DFT results

tetragonal manganese monoarsenide in P4/nmm, #129
functional: DFT (r2SCAN)
cell volume per atom: 22 Å³/atom
experiment: MnAs (Pnma): volume = 16.73 Å³/atom (diffraction)

NaBeF3 in Pm-3m
functional: PBE0
enthalpy of formation: -3.0 eV atom⁻¹

LiCd4Bi3 in R-3m
functional: DFT (r2SCAN)
ρ_calc: 7.71 g/cm3
formation energy with respect to competing phases: 43 meV/atom
energy of cohesion: 1.67 eV atom⁻¹
density of states at the Fermi energy: 0.14 per eV per atom

tetragonal Al4 Co1 Hf1 Zn1 in P4/mmm, #123
functional: DFT (r2SCAN)
cell volume per atom: 16 Å³/atom

orthorhombic Cl4 Cu2 F2 Hf1 in Fmmm, #69
functional: hybrid DFT (HSE06)
calculated smallest direct gap: 2.10 eV

tetragonal Al8 Fe4 V1 in I4/mmm, #139
functional: DFT (r2SCAN)
cell volume per atom: 14 Å³/atom

SbIBr2Cl8 in P-1
functional: r²SCAN+D4
magnetization M: 0.0 μ_B/atom

Sb3AsO6 in P-1
functional: hybrid DFT (HSE06)
calculated band gap: 4.2 eV

rosiaite-type manganese(II) antimonate
functional: r²SCAN+U
cell volume per atom: 12 Å³/atom
experiment: volume = 12.16 Å³/atom (298 K, diffraction)

rhombohedral nickelic oxide in R-3c, #167
functional: DFT (r2SCAN)
maximum local moment m_max: 0.94 μ_B
volume magnetization μ_0M: 0.52 T
absolute DOS spin polarization at E_F: 100 %
energy advantage of parallel spin alignment over the best alternative arrangement: 8.2 meV per magnetic atom

K2NiMnCl6 in P4/mbm, transition: Néel
functional: r²SCAN+U+rVV10 fit to orders, Monte Carlo
Néel point from a spin-model fit to magnetic orders: 253 K

monoclinic RbHF2·H2O in Pc, #7
functional: DFT (r2SCAN)
cell volume per atom: 13 Å³/atom

tetragonal Ga1 Lu1 Mn1 in P4/nmm, #129
functional: DFT (r2SCAN)
enthalpy of formation: -0.5 eV atom⁻¹

monoclinic Ge1 K2 Te4 Zn1 in C2, #5
functional: DFT (r2SCAN)
cell volume per atom: 36 Å³/atom

trigonal Li1 O6 Ru1 U1 in P-31c, #163
functional: r²SCAN+U
magnetization M: 0.0 μ_B/atom

hexagonal Al1 Pt1 Zr1 in P-62c, #190
functional: DFT (r2SCAN)
cell volume per atom: 18 Å³/atom

rhombohedral Fe6 Ni1 Pd1 in R-3m, #166
functional: DFT (r2SCAN)
ρ_calc: 8.47 g/cm3
formation energy with respect to competing phases: 65 meV/atom
energy of cohesion: 4.60 eV atom⁻¹
density of states at the Fermi energy: 0.66 per eV per atom

TlCoCl3 in Pm-3m
functional: r²SCAN+U
magnetization M: 0.0 μ_B/atom

Te8IBr in P1
functional: r²SCAN+rVV10
ρ_calc: 5.66 g/cm3
energy of cohesion: 2.31 eV atom⁻¹

CuBe3 in R3m
functional: DFT (PBE)
magnetization M: 0.0 μ_B/atom

tetragonal Gd2 Mn1 O6 in I-42m, #121
functional: DFT (PBE)
ρ_calc: 6.02 g/cm3
formation energy with respect to competing phases: 35 meV/atom
energy of cohesion: 5.86 eV atom⁻¹
density of states at the Fermi energy: 0.54 per eV per atom

orthorhombic I1 O5 Rb3 in Cmcm, #63
functional: hybrid DFT (HSE06)
cell volume per atom: 20 Å³/atom

trigonal Ge1 H2 O2 in P-3m1, #164
functional: r²SCAN+rVV10
cell volume per atom: 10 Å³/atom

orthorhombic Ni1 Sc1 Se1 in Pnma, #62, NM calculation
functional: DFT (r2SCAN)
enthalpy of formation: -0.9 eV atom⁻¹